DFT results

C in R-3m, -1% biaxial strain in the (0001) plane by rev-vdW-DF2 → average volume per atom 8.7 Å³ per atom [measured: unstrained C (Fd-3m): volume 5.67 Å³/atom (293 K, diffraction)]
TiAl in #187, -1% isotropic strain within the (0001) plane by DFT (PBEsol) → wavenumber of the lowest-lying optical phonon at the Brillouin zone centre (negative if imaginary) 181.3 cm^-1
Sc3Al2InN6 in #2, P-1-type order, 43% pairs of dissimilar atoms by DFT (PBEsol) → formation energy per atom -1.37 eV per atom
LiBiO3 in #148, in the LiNbO3 lattice by vdW-DF-cx (remark: without LO-TO splitting) → highest Γ-point phonon frequency 617 cm^-1
ordered InGa0.5Al0.5O3 in #187, uniaxial strain ∥ [0001]: +0.8% by DFT (PBEsol) → strain energy 0.419 meV atom⁻¹, uniaxial normal stress (compression negative) 1.702 GPa
Li3Zn in #225 by DFT-LDA → density of states within about 0.2 eV of the Fermi energy 0.440 states/eV per atom, mean Fermi velocity ⟨vF⟩ 7.481 10⁵ m/s, GH 10.45 GPa, aggregate Young's modulus Y (VRH) 27.98 GPa, c11 32.05 GPa, c12 27.20 GPa
InAlSb2 in P3m1, on the lattice of InGaSb2 by DFT (PBEsol) → wavenumber of the lowest-lying optical phonon at the Brillouin zone centre (negative if imaginary) 34.54 cm^-1
LaYAl2O6 in #155, uniaxial strain ∥ [11-20]: +1.2% by PBE0+D3(BJ)-ATM (remark: doubtful: the cells may differ in a second way, such as a distortion that only some of them made, so their differences needn't come from the stated change) → calculated energy band gap 6.59 eV